Calculated properties

rock-salt MgS (space group Fm-3m) was studied in PBEsol+D3(BJ), where its cell volume per atom equals 17 A^3/atom. Measurements on it find a volume of 17.61 Å³/atom (diffraction). half-Heusler LiMgAs (at a pressure of 20 GPa) was studied in MS2, where its cell volume per atom equals 15 A^3/atom. Within DFT (LDA), BaMg2P2 (space group P-3m1) is found to have a cell volume per atom of 24 A^3/atom. Within DFT-PBEsol, tetragonal BaCu2S2 (+2% equibiaxial strain in (001)) is found to have a cell volume per atom of 19 A^3/atom. Experiment gives unstrained BaCu2S2 (Pnma) a volume of 19.51 Å³/atom (diffraction). Within PET-OMAD-S (machine-learned potential), Li7Zn (space group P-6m2) is found to have a cell volume per atom of 18 A^3/atom. Sc2CuAu (space group P4/mmm) was studied in PET-MAD-S 1.6 (machine-learned potential), where its cell volume per atom equals 18 A^3/atom. InAl (space group Fd-3m) was studied in DFT-PBEsol, where its cell volume per atom equals 22 A^3/atom. AgRu3 (space group I4/mmm) was studied in DFT-PBE, where its cell volume per atom equals 15 A^3/atom.